Simulation summary

DFT (r2SCAN) run on cubic AlBeB (F4̄3m) finished: mean atomic volume = 10 A^3/atom
VASP (mBJ) run on 0.6-µm-thick GaAs layer doped at 1 × 10¹⁵ cm⁻³ finished: breakdown voltage VB = 21.4 V, electron impact ionization threshold = 2.98 eV
Our DFT code (r²SCAN-D4) run on cancrinite-type BPO₄ at 2.5 bar and 300 K, pure CF₄ gas finished: isosteric heat of adsorption (Qst) = 36.7 kJ/mol
DFT (r2SCAN) run on CaGaAlO4 (P21/m) finished: net magnetization = 0.0 μB/atom
Our DFT code (LDA) run on La/GaP(110) interface with an interlayer of 3 atomic layers of Si finished: electron SBH = 1.47 eV, ideal work of adhesion = 2.94 J/m2
VASP (PBE+U) run on Hg incorporated into Al₁₄Ga₁₉In₃N₃₆ finished: capture barrier for holes = 0.362 eV, radiative capture coefficient for electrons = 0.269 10⁻¹³ cm³/s
HSE06 configuration-coordinate curves (equal parabolas), with PBE+U band edges corrected to HSE06 run on As incorporated into Al₁₂Ga₂₄N₃₆ finished: capture barrier for holes = 0.143 eV
Our DFT code (r²SCAN) run on ZnTe with 10^19.5 lithium dopant atoms per cubic centimetre, synthesized at 1000 °C with the anion share set to 1 (remark: in holes, at the solubility limit) finished: log10 of the doping limit in cm⁻³ = 20.51
HSE06, as a correction to r²SCAN+rVV10 run on orthorhombic CuYPbS₃(010) surface (Pnma), against: CdTe finished: HSE06 depth of the valence band maximum below the vacuum level = 5.20 eV, HSE06 electron affinity = 2.72 eV
DFT (r2SCAN) run on orthorhombic LaGaO3 (Pnma) finished: compression modulus = 180 GPa [lab value: bulk modulus 165 GPa (second-order Birch-Murnaghan fit to published V-P data)]
Our DFT code (r²SCAN) run on GaN doped to 10^16.5 cm⁻³ with magnesium, grown at 1400 °C in 10^0 bar of hydrogen with the anion chemical potential a fraction 1 of the way from the anion-poor to the anion-rich limit, and subsequently annealed at 800 °C (remark: hydrogen from H2 or its compound with the anion, whichever gives it the lower chemical potential) finished: Fermi level at 300 K = 0.230 eV
DFT (r2SCAN) run on tetragonal Pb₂Rb₃F₁₁ (I4/mmm) finished: crystallographic density Dx = 4.55 g/cm³, energy relative to competing phases = 35 meV atom⁻¹, cohesive energy (E_coh) = 3.62 eV/atom